Tl2Sn2Te3 (space group C2/m) by r²SCAN+rVV10 (remark: without LO-TO splitting) => top zone-centre optical mode 147 cm⁻¹
MgCdZnP$_2$ (space group P3m1) by DFT-r2SCAN (remark: without LO-TO splitting) => top zone-centre optical mode 309 cm⁻¹
tetragonal LiYF$_4$ by DFT-r2SCAN (remark: without LO-TO splitting) => top zone-centre optical mode 473 cm⁻¹ [expt.: highest zone-centre phonon 447 cm⁻¹ (Raman)]
PbHfSe$_3$ (space group Pnma) by r²SCAN+rVV10 (remark: without LO-TO splitting) => top zone-centre optical mode 218 cm⁻¹
CsLiHf$_2$S$_5$ (space group Cm) by r²SCAN+rVV10 (remark: without LO-TO splitting) => top zone-centre optical mode 416 cm⁻¹
CaI3(SCN) (space group P21/m) by r²SCAN+rVV10 (remark: without LO-TO splitting) => top zone-centre optical mode 2184 cm⁻¹
PbLuCuSe$_2$S (space group Pnma) by DFT-r2SCAN (remark: without LO-TO splitting) => top zone-centre optical mode 268 cm⁻¹
CeBiO$_3$(IO$_3$) (space group Pca2$_1$) by r²SCAN+D4 (remark: without LO-TO splitting) => top zone-centre optical mode 777 cm⁻¹